Simulation summary

formula & space group & case & method & remark & result & experiment \\
\hline
Ge3Te4 & P212121 & - & r2SCAN+rVV10 & - & formation energy per atom 0.01 eV atom⁻¹ & - \\
CsErZnTe3 & Cmcm, No. 63 & - & r2SCAN+rVV10 & - & particle elongation (Gibbs–Wulff construction) 1.09; Wulff shape flatness 1.463; area fraction of the dominant facet family in the Wulff shape 34 %; average surface energy γ_avg of the Wulff particle 0.38 J/m2; energy of formation of a 5 nm nanocrystal -1.179 eV atom⁻¹; ECS sphericity 0.89 & - \\
full-Heusler Ru2TiSi & - & - & r2SCAN meta-GGA & - & average volume per atom 13.2 Å^3/atom & - \\
HfTiCdN & P-3m1 & no spin & r2SCAN+rVV10 & - & density ρ 9.52 g/cc; E_coh 5.51 eV atom⁻¹; density of states at the Fermi energy 0.439 per eV per atom & - \\
Sr15PbGe16O48 & Fm-3m, No. 225 & - & r2SCANh & - & calculated band-gap energy 1.96 eV & - \\
Ba3Si6O9N4 & P3, No. 143 & - & r2SCAN meta-GGA & - & density ρ 4.18 g/cc; energy relative to the most stable decomposition products -14 meV atom⁻¹; E_coh 6.22 eV atom⁻¹ & - \\
Hf4SnN3 & P63/mmc, No. 194 & (10-10) surface plane & r2SCAN meta-GGA & - & vacuum work function 3.02 eV & - \\
CuMg5O6 & C2/m, No. 12 & - & r2SCAN meta-GGA & - & average volume per atom 9.3 Å^3/atom & - \\
Ru3Rh5 & Pmm2, No. 25 & - & r2SCAN meta-GGA & - & formation energy per atom 0.01 eV atom⁻¹ & - \\
FeCo5Ga6 & Immm, No. 71 & (001) surface plane & r2SCAN meta-GGA & - & surface energy 1.54 J/m2 & - \\
ZrNiGe2 & P4/nmm, No. 129 & - & r2SCAN meta-GGA & - & average volume per atom 16.2 Å^3/atom & - \\
Zr13Zn2 & P-1, No. 2 & (110) surface plane & r2SCAN meta-GGA & - & vacuum work function 3.41 eV & - \\
Pt3Sb2 & Ibam, No. 72 & - & r2SCAN meta-GGA & - & formation energy per atom -0.38 eV atom⁻¹ & - \\
CsCO2N5 & C2/c, No. 15 & - & r2SCAN meta-GGA & with most of the surface rearranged & particle elongation (Gibbs–Wulff construction) 1.32; Wulff shape flatness 1.33; area fraction of the dominant facet family in the Wulff shape 43 %; average surface energy γ_avg of the Wulff particle 0.10 J/m2; energy of formation of a 5 nm nanocrystal -0.134 eV atom⁻¹; ECS sphericity 0.85 & - \\
Sn2Ge2O7 & C2, No. 5 & - & derived from a search for surface states (r2SCAN) & - & surface-to-bulk band gap ratio (semilocal DFT) 92 % & - \\
V2FeGe & Ama2, No. 40 & (113) surface plane & r2SCAN meta-GGA & - & surface energy 2.19 J/m2 & - \\
Nb4Ru & C2/m, No. 12 & (510) surface plane & r2SCAN meta-GGA & - & vacuum work function 4.37 eV & - \\
calcite-type magnesium carbonate & - & - & r2SCAN meta-GGA & - & bulk modulus K 117 GPa & bulk modulus = 113.8 GPa (calcite-type rhombohedral, acoustic measurement) \\
CdAlSbTe & R3m, No. 160 & (11-20) surface plane & the study of adsorption in HSE06+D4 (starting from r2SCAN's structures) & - & adsorption energy ΔE_H calculated with HSE06+D4 0.35 eV & - \\
TaMnAl & Imma, No. 74 & (121) surface plane & r2SCAN meta-GGA & on (121), O next to Mn, H to Ta & final-state energy for H2O dissociation onto adjacent sites (r2SCAN) -1.79 eV & - \\
Zr6MnZn5 & Immm & - & r2SCAN meta-GGA & - & density ρ 7.15 g/cc; energy relative to the most stable decomposition products 39 meV atom⁻¹; E_coh 3.98 eV atom⁻¹; density of states at the Fermi energy 0.49 per eV per atom & - \\
Bi3AsTe6 & R3m, No. 160 & (10-17) surface plane & r2SCAN meta-GGA & - & surface energy 0.25 J/m2 & - \\
WMo3 & Fm-3m, No. 225 & boron interstitial (B_i) & r2SCAN meta-GGA & - & single-atom boron binding energy in the host -1.81 eV; partial atomic volume of a single added B atom 10.0 Å^3; M_tot(host cell + one B atom) − M_tot(host cell) 0.00 Bohr magnetons & - \\
LaLuSe3 & Cmcm, No. 63 & (130) surface plane & r2SCAN+rVV10 & - & surface energy 0.72 J/m2 & - \\